At the DFT (LDA) level, Sc$_{5}$YN$_{6}$ [#12] shows a calculated band gap of 0.00 eV.

According to PBE+D4, KAgO [#139] has a volume of 22.4 Å³ per atom. As measured, it has a volume of 22.40 Å³/atom (diffraction).

At the PET-MAD-S 1.6+D3(BJ) (machine-learned potential) level, spinel hafnium(IV) nitride shows a volume of 13.0 Å³ per atom. Experimentally, Hf3N4 (I-43d) has a volume of 10.75 Å³/atom (diffraction).

According to DFT (LDA), CdZn$_{5}$O$_{6}$ [#156] (+1% biaxial strain in the (0001) plane) has a calculated smallest direct gap of 0.164 eV.

According to DFT (LDA), MgScS$_{2}$I [#119] has an elastic constant C13 of 52.92 GPa, an elastic constant C33 of 93.20 GPa, an elastic constant C44 of 11.29 GPa, a Poisson's ratio (Hill average) of 0.415, a longitudinal speed of sound in a polycrystal of 4.666 km/s and a transverse speed of sound in a polycrystal of 1.778 km/s.

According to DFT (PBEsol), Pb$_{2}$TiNbO$_{6}$ [#123] (-1.5% uniaxial strain along [110]) has a density of states within about 0.2 eV of the Fermi level of 0.239 states/eV per atom and a uniaxial stress, positive in tension of -2.497 GPa.

According to DFT (PBE), Hf$_{2}$TiZrO$_{8}$ [#10] has a formation energy of -3.36 eV per atom.

According to DFT (LDA), CoVTe4 [P-6m2] (remark: doubtful: it includes the strain energy of another functional's geometry) has a formation energy of -0.20 eV per atom.

At the DFT (LDA) level, Ni$_{4}$Si$_{3}$Ge [#6] (-3.6% biaxial strain in the (010) plane, other dimensions held) shows a density of states within about 0.2 eV of the Fermi level of 0.229 states/eV per atom.

According to DFT (r2SCAN), YSc$_{2}$Ga$_{2}$N$_{5}$ [#44] (+0.8% uniaxial strain along [001]) has a mean electron effective mass of 0.36 electron masses.

According to DFT (PBE), GeZnO2 [Pmn21] has a hole mass (harmonic mean over directions) of 1.298 m_e.

According to DFT (LDA), Ga$_{4}$N$_{3}$As [#156] has a density of states within about 0.2 eV of the Fermi level of 0.132 states/eV per atom.

According to DFT (PBEsol), InGa2N3 [Cm] (-3% uniaxial strain along [010], other dimensions held) has a mean electron effective mass of 0.10 electron masses.

At the Tersoff (force field) level, Ge3Si [P3m1] (-1.5% uniaxial strain along [0001]) (remark: without LO-TO splitting) shows a highest zone-center phonon frequency of 437 cm⁻¹.

At the DFT (r2SCAN) level, CaVO$_{3}$ [#63] shows a volume of 16.8 Å³ per atom.

At the DFT (PBEsol) level, trigonal tellurium [#154] (+1.6% uniaxial strain along [1-100]) shows a lattice constant a of 4.361 Å, a lattice constant c of 5.935 Å, a density of 6.567 g/cm³, a mean distance to the nearest neighbour of 2.906 Å, a shortest distance from Te to its first shell of neighbours of 2.904 Å and a longest distance from Te to its first shell of neighbours of 2.910 Å. Experiment gives unstrained Te (hexagonal (trigonal symmetry), P3121) a density of 6.24 g/cm³ (298 K). Experiment gives unstrained Te (trigonal chain structure, P3121) a = 4.451, c = 5.926 Å (x-ray diffraction).

At the PBE+D3(BJ) level, Ta2O5 [P21/m] (on the lattice of V2O5) shows a calculated smallest direct gap of 3.010 eV. In experiments on unstrained Ta2O5 (Amm2), the band gap is 4.0 eV (powder, diffuse reflectance).

At the RPBE level, an atomically thin sheet of Al$_{2}$SeS (+3% biaxial strain in its plane) shows an electron affinity of 3.87 eV.

At the rVV10 level, VMnP$_{2}$S$_{6}$ [#5] shows a density of 2.995 g/cm³, a mean distance to the nearest neighbour of 2.164 Å, a lattice constant a of 5.985 Å, a lattice constant b of 10.38 Å, a lattice constant c of 6.725 Å and a β of the conventional cell of 107.1 °.

According to AM05, Ga$_{4}$PAs$_{3}$ [#160] (remark: doubtful: it includes the strain energy of another functional's geometry) has a formation energy of -0.33 eV per atom.

At the DFT (PBE) level, LiCuTa2O6 [R3] shows a volume of 11.1 Å³ per atom.

According to LAK, ScPb$_{2}$PS$_{6}$ [#225] (at 2 GPa) has a density of states within about 0.2 eV of the Fermi level of 0.321 states/eV per atom.

At the hybrid DFT (HSE06) level, NbCrN2 [P4/mmm] (+3% uniaxial strain along [100], other dimensions held) shows a calculated band gap of 0.00 eV.

According to DFT (r2SCAN), an atomically thin sheet of zinc indium sulfide (ZnIn$_{2}$S$_{4}$) (remark: doubtful) has an electron affinity of 4.12 eV.

According to PW91, L10 PtFe has a net magnetic moment of 1.64 μB per atom. As measured, it has a net moment of 1.7 μB/atom.

At the DFT (PBEsol) level, RuFe$_{2}$Ni [#123] shows a lattice constant a of 2.980 Å, a lattice constant c of 5.197 Å, a density of 9.769 g/cm³, a mean distance to the nearest neighbour of 2.443 Å, a shortest distance from Ru to its first shell of neighbours of 2.526 Å and a longest distance from Ru to its first shell of neighbours of 2.599 Å.

At the DFT (r2SCAN) level, elpasolite Rb2NaYF6 [Fm-3m] shows a volume of 17.2 Å³ per atom. Experimentally, Rb2NaYF6 (Fm-3m) has a volume of 17.59 Å³/atom (diffraction).

At the DFT (PBE) level, hafnium germanate (HfGeO$_{4}$) [#115] shows a formation energy of -2.35 eV per atom.

According to MACE-MPA-0 (machine-learned potential), TaNbAl$_{6}$ [#12] (at 2 GPa) has a volume of 15.2 Å³ per atom.

According to DFT (PBE), In$_{6}$Al$_{2}$N$_{7}$As [#8] (+1.12% shear strain between [001] and [010]) has a mean distance to the nearest neighbour of 2.100 Å, a shortest distance from As to its first shell of neighbours of 2.498 Å and a longest distance from As to its first shell of neighbours of 2.568 Å.

At the DFT (LDA) level, 1T-RhTe2 [P-3m1] shows a density of states within about 0.2 eV of the Fermi level of 0.545 states/eV per atom and a mean Fermi velocity of 6.588 10⁵ m/s.

At the DFT (PBE) level, scandium tantalate (ScTaO$_{4}$) [#65] shows a hole mass (harmonic mean over directions) of 2.031 m_e.